thenardite (Na₂O₄S) / r²SCAN+rVV10 / crystal cohesive energy 4.40 eV atom⁻¹; vs lab value: cohesive energy = 2877.2 kJ/mol (298 K)
c-BP / rev-vdW-DF2 / incompressibility 164 GPa; vs lab value: bulk modulus = 169 GPa
α-Cr₂O₃ / HSEsol / static dielectric constant κ 10; vs lab value: static permittivity = 12 (corundum, at about 2 MHz)
Al₃CeNi₂ in P6/mmm, hexagonal / revPBE / magnetization M 0.0 Bohr magnetons per atom
Y3Fe5O12 in Ia-3d / r²SCAN0 / single-crystal elastic constant C33 290 GPa / single-crystal elastic constant C44 83.3 GPa / single-crystal elastic constant C66 83.3 GPa; vs lab value: C44 = 76.6 GPa (garnet, 298 K)
LiNiPO4 in Pnma / revPBE / site-resolved spin magnetic moment of Ni 1.58 Bohr magnetons; vs lab value: ordered moment = 2.2 μB (olivine, for Ni)
zircon (O₄SiZr) / HSEsol / modulus of elasticity in shear (isotropic) 111 GPa / tensile modulus (isotropic) 288 GPa / ν_iso 0.300 / single-crystal elastic constant C11 442 GPa / single-crystal elastic constant C12 72.6 GPa / single-crystal elastic constant C13 162 GPa; vs lab value: shear modulus = 108.92 GPa (zircon, single crystal, 298 K, Hill average from single-crystal elastic constants, ultrasonic pulse), Young's modulus = 207 GPa (zircon, ceramic, 5-15% porosity), Poisson's ratio = 0.25 (zircon, 298 K), C11 = 423.7 GPa (ultrasonic pulse superposition and phase comparison), C12 = 70.3 GPa (ultrasonic pulse superposition and phase comparison), C13 = 149.5 GPa (ultrasonic pulse superposition and phase comparison)
γ′-Ni3Al in Pm-3m / r²SCAN+rVV10 / incompressibility 208 GPa; vs lab value: bulk modulus = 170 GPa
CRe₂ in P6₃/mmc, hexagonal / revPBE+D3 / incompressibility 428 GPa; vs lab value: bulk modulus = 375 GPa (single crystal, single-crystal XRD under compression)
As₂U in P4/nmm, tetragonal / RPBE / atomic volume 22 Å³ per atom; vs lab value: volume = 21.15 Å³/atom (diffraction)
BaCuFS in P4/nmm, tetragonal, single point on the r2SCAN geometry / r²SCAN0 / computed min. direct gap 3.69 eV; vs lab value: optical gap = 3.2 eV (at about 300 K)
Ge₃Nb₅ in I4/mcm, tetragonal / hybrid DFT (HSE06) / atomic volume 16 Å³ per atom
Au₂Hf in I4/mmm, tetragonal / DFT (r2SCAN) / E_form -0.6 eV atom⁻¹
BiMn2O5 in Pbam / B3LYP / computed bandgap 3.2 eV; vs lab value: band gap = 1.2 eV (approximate value)
spessartine (Al₂Mn₃O₁₂Si₃) / PBE0 / computed bandgap 6.1 eV
rock-salt CsH / optB88-vdW / computed min. direct gap 2.28 eV; vs lab value: band gap = 4.4 eV (at zero pressure)